When tetragonal argentic oxide in P4<sub>2</sub>/mmc, #131 is calculated with HSE06 hybrid DFT, the volume is 15 Å³/atom. In experiments on AgO (C2/c), the volume is 13.31 Å³/atom (diffraction).

When monoclinic Te<sub>4</sub>O<sub>11</sub>F<sub>2</sub> in C2/c, #15 is calculated with r2SCAN meta-GGA, the volume is 11 Å³/atom.